Calculated properties

Experiment gives PbTiO3 (P4mm) a Young's modulus of 81 GPa (298 K). With r2SCAN, we obtain for lead titanate (PbTiO$_3$) in No. 148 an elastic shear modulus of 22 GPa and a modulus of elasticity of 54 GPa.

With r2SCAN+rVV10, we obtain for As$_8$In$_9$KTe$_2$ in No. 119 a ρ of 5.40 g/cc and an E$_{coh}$ of 3.16 eV/atom.

Calculations on C$_{16}$Ga$_5$SnTa$_{22}$Tl in No. 156 with r2SCAN yield a magnetic moment per atom of 0.0 μB/atom.

Calculations on MgZn2Cl6 in I212121 with r2SCAN+rVV10 yield a V/N of 25 Å^3/atom.

With r2SCAN, we obtain for kotoite-type magnesium orthoborate a magnetic moment per atom of 0.0 μB/atom.

Calculations on CeTh3O8 in Pmmm with r2SCAN yield a calculated band gap of 2.1 eV.

Measurements on AlCa3N3 (P21/c) find a density of 2.993 g/cm³ (monoclinic, single crystal, calculated from X-ray cell). Calculations on AlCa$_3$N$_3$ in No. 14 with r2SCAN+rVV10 yield a ρ of 3.11 g/cc, an energy above the convex hull of competing phases of -13 meV per atom and an E$_{coh}$ of 4.80 eV/atom.

Calculations on I$_2$In$_2$Pb$_3$Te$_3$ in No. 63 with r2SCAN yield a heat of formation of -0.5 eV/atom.

Experiment gives NbC (Fm-3m) a zone-centre TO phonon of 17 THz (zone-centre optical mode, TO and LO not distinguished). With r2SCAN, harmonic, we obtain for B1 niobium carbide a softest optical mode frequency at the Γ point (r2SCAN, negative for an unstable mode) of 512 cm⁻¹, a highest zone-centre mode frequency from r²SCAN, neglecting LO–TO splitting of 512 cm⁻¹, a DFT (r2SCAN) frequency of the lowest-lying period-doubling lattice mode (imaginary taken as negative) of 87 cm⁻¹, a r2SCAN most negative phonon frequency (0 if no imaginary modes) of 0 cm⁻¹, a highest phonon frequency calculated with r2SCAN of 649 cm⁻¹ and a r2SCAN phonon frequency averaged over all modes of 376 cm⁻¹.

With r2SCAN, we obtain for CCa$_3$O$_5$ in No. 63 a magnetic moment per atom of 0.0 μB/atom.

Calculations on the (100) surface plane of manganese aluminum (MnAl) in No. 51 with r2SCAN yield a vacuum work function of 4.7 eV.

With r2SCAN+rVV10, we obtain for Zn3Al in P63/mmc a heat of formation of 0.1 eV/atom.

Calculations on Br$_7$Cs$_6$ in No. 10 with HSE06 yield a calculated direct gap E$_g$^dir of 3.25 eV.

With HSE06, we obtain for Mg$_2$O$_8$W$_3$ in No. 186 a calculated direct gap E$_g$^dir of 3.09 eV and a calculated band gap with SOC of 2.96 eV.

With an estimate of Ce³⁺'s light (PBEsol ΔSCF and a learned potential's force constants), we obtain for AlBaO$_5$SrY in No. 46 an estimated ΔE$_{Stokes}$(Ce³⁺) of 0.25 eV and an estimated bandwidth of each component of the Ce³⁺ emission doublet at 300 K of 206 meV.

Calculations on Mn$_4$N$_5$V in No. 82 with r2SCAN yield a bulk modulus B of 140 GPa.

With r2SCAN+U, we obtain for H$_2$O$_6$V$_2$Zn in No. 62 (remark: the magnetic order is undecided) a magnetic moment per atom of 0.0 μB/atom.

Calculations on CdMgS$_2$ (110) in No. 122 with r2SCAN yield a surface energy γ of 0.4 J/m^2.

With r2SCAN, we obtain for La$_{15}$O$_{16}$RuS$_8$Se$_4$ in No. 25 a ρ of 5.57 g/cc, an energy above the convex hull of competing phases of 94 meV per atom and an E$_{coh}$ of 6.24 eV/atom.

Calculations on GaKSe$_2$ in No. 119 with r2SCAN+rVV10 yield a bulk modulus B of 39 GPa.

Calculations on MgIn6Ti(BO3)8 in R-3 with HSE06 yield a calculated band gap of 4.2 eV.

With r2SCAN+rVV10, we obtain for Cl$_{28}$Tl$_4$UY$_7$ in No. 1 a heat of formation of -2.4 eV/atom.

Calculations on the (0001) surface of Cu5O3 in P-3m1 (slab: large) with RPBE (remark: relaxed again to a c axis 7% longer than its try's) yield a RPBE adsorption energy of O of 2.53 eV, a ΔE_OH* (RPBE) of 1.21 eV and a ΔE(*O) − ΔE(*OH) (GGA-RPBE) of 1.32 eV.

With r2SCAN, we obtain for CaYMgTaO6 in Pc a bulk modulus B of 161 GPa.